* CsPSO<sub>2</sub> (space group Immm, orthorhombic): r2SCAN (remark: doubtful) mean electron mass 2.36 electron masses
* BaGaSiF (space group P4/nmm): r2SCAN lowest optical phonon at the zone centre (negative if imaginary) 54.93 cm⁻¹
* CuInTe<sub>2</sub> (space group Pmn2<sub>1</sub>, orthorhombic): r2SCAN energy relative to the I-42d structure 50.58 meV/atom
* HfTi<sub>2</sub>Fe<sub>6</sub>Sn<sub>3</sub> (space group Immm, orthorhombic): MVS density of states within about 0.4 eV of the Fermi level 0.490 states/eV per atom
* SrPtH<sub>2</sub> (space group R-3m, rhombohedral): r2SCAN hole mass (harmonic mean over directions) 0.521 m_e
* Ba3HgN2O (space group P4/mmm): PBEsol (remark: without LO-TO splitting) top optical phonon 576 cm⁻¹
* BaZnGa (space group P6<sub>3</sub>/mmc, hexagonal), lattice parameters set to SrZnGa values: MS2 density of states within about 0.2 eV of the Fermi level 1.115 states/eV per atom
* WC-type MoP, +3% isotropic strain within the (11-20) plane: r2SCAN volume 15.0 Å³ per atom [experiment: unstrained MoP (P-6m2): volume = 14.35 Å³/atom (diffraction)]
* NaH<sub>3</sub>N<sub>3</sub>C<sub>3</sub>O<sub>3</sub>Cl (space group R3m, rhombohedral): r2SCAN lattice constant a 8.060 Å, lattice constant c 10.05 Å, density 1.651 g/cm³, mean distance to the nearest neighbour 1.283 Å, shortest distance from N to its first shell of neighbours 1.028 Å, longest distance from N to its first shell of neighbours 1.028 Å
* NiSnO<sub>3</sub> (space group R-3, rhombohedral), ε_[11-20] = -2.25%, uniaxial: PBEsol+SOC largest spin moment on one atom 1.557 μB, largest orbital moment on one atom, in size 0.153 μB
* La<sub>3</sub>YO (space group Pm-3m, cubic): PBEsol Poisson's ratio (Hill average) 0.261, longitudinal speed of sound in a polycrystal 3.939 km/s, transverse speed of sound in a polycrystal 2.240 km/s, elastic Debye temperature 248.9 K
* half-Heusler TaIrSn: rev-vdW-DF2 lowest optical phonon at the zone centre (negative if imaginary) 154.3 cm⁻¹
* ordered In<sub>0.75</sub>Ga<sub>0.25</sub>S (space group R3m, rhombohedral), lattice parameters set to In<sub>3</sub>GaSe<sub>4</sub> values: RS-DDH theoretical smallest direct gap 1.515 eV
* L12 PdCu<sub>3</sub> (space group Pm-3m, cubic): LDA volume 11.8 Å³ per atom [experiment: volume = 12.56 Å³/atom (diffraction)]
* Ti<sub>2</sub>RuZn (space group P4/mmm, tetragonal), ε_[001] = +2%, uniaxial: rev-vdW-DF2 volume 14.9 Å³ per atom
* Zn<sub>4</sub>Si<sub>3</sub>GeN<sub>8</sub> (space group P1, triclinic), under 3 GPa pressure: PBEsol volume 10.4 Å³ per atom
* RbSnTe2F (space group P21/m), on the lattice of RbSnSe2F: HSE06 theoretical band gap 0.00 eV
* B<sub>2</sub>NP (space group Pmn2<sub>1</sub>, orthorhombic), ε_[010] = -2.25%, uniaxial: PBEsol (remark: without LO-TO splitting) top optical phonon 1035 cm⁻¹
* AuRhS2 (space group R-3m): SevenNet-l3i5 (machine-learned potential) elastic constant C44 11.04 GPa, Poisson's ratio (Hill average) 0.409, longitudinal speed of sound in a polycrystal 4.155 km/s, transverse speed of sound in a polycrystal 1.632 km/s, elastic Debye temperature 204.1 K
* BSe (space group R-3m, rhombohedral), +1.6% isotropic strain within the (0001) plane: HSE06+D3(BJ) theoretical band gap 2.32 eV
* InAs (space group Pa-3, cubic): GAM volume 28.9 Å³ per atom [experiment: InAs (F-43m): volume = 27.79 Å³/atom (diffraction)]
* FeRhCoSi (space group F-43m, cubic), ε_[001] = -1%, uniaxial: rev-vdW-DF2 net moment 1.17 μB per atom
* KN<sub>3</sub> (space group R-3m, rhombohedral): r²SCAN+D4 volume 19.9 Å³ per atom [experiment: KN3 (I4/mcm): volume = 16.62 Å³/atom (diffraction)]
* ordered IrSi<sub>1.5</sub>Ge<sub>0.5</sub> (space group Pm, monoclinic): PBEsol energy of formation -0.41 eV per atom